| compound | symmetry | observed | method | net magnetic moment μ [μB/atom] |
|---|---|---|---|---|
| K47Mg8Hg2I63 | Pmm2 | - | r2SCAN+rVV10 | 0.00 |
| orthorhombic monostrontium ruthenate | - | net moment 0.324 μB/atom (roughly, extrapolated to 0 K, by SQUID magnetometry, on a single crystal) | DFT-PBEsol | 0.00 |